Computed values

rock-salt PbSe in Fm-3m, (001) surface plane, film thickness 15.5 Å by r²SCAN → calculated min. direct gap 1.039 eV; vs experiment: bulk PbSe (rocksalt, Fm-3m): smallest direct gap = 0.29 eV (300 K, direct)
tetradymite Bi2Te2S by LDA (VWN) → calculated min. direct gap 0.245 eV; vs experiment: band gap = 0.22 eV (polycrystal, from the Seebeck coefficient against temperature)
Si3H, two-dimensional (2D) nanosheet, Cl substitution at the outermost H sites by r²SCAN → calculated min. direct gap 1.872 eV
ZrTiO4, thin film exposing the (001) face, ~8 Å slab cut parallel to {001} of the tetragonal parent structure, with Se occupying the outermost O sites by TPSS → calculated min. direct gap 1.078 eV
AlN, thin film exposing the (001) face, about 10 Å thick, with indium in place of the outermost aluminum by LDA (VWN) → calculated min. direct gap 1.637 eV
HfTiO4 in Pmc21 by LDA+U → calculated min. direct gap 3.421 eV
Zn2AsI in P3m1, (11-20) surface plane, film thickness 8.3 Å by GGA-PBE → calculated min. direct gap 1.625 eV
MoSi3C4 in P3m1, (11-20) surface, 4.6 Å film by r²SCAN → calculated min. direct gap 0.218 eV
wurtzite InN in P63mc, (11-20) surface plane, film thickness 5.3 Å by GGA-PBEsol → calculated min. direct gap 0.400 eV; vs experiment: bulk InN (wurtzite, P63mc): band gap = 0.7 eV (298 K, approximate)
BN in P-6m2, sheet, 2 layers by HSE06@PBE → calculated min. direct gap 5.956 eV; vs experiment: BN (hexagonal (h-BN), P63/mmc): smallest direct gap = 6.4 eV (film, 300 K, photocurrent spectroscopy)
Ge3SSeTe in P3m1, (11-20) surface plane, film thickness 7.9 Å by GGA-PBEsol → calculated min. direct gap 0.756 eV
Y2SSe2 in P-6m2, (11-20) surface, 4.4 Å film by HSE06@PBE → calculated min. direct gap 2.039 eV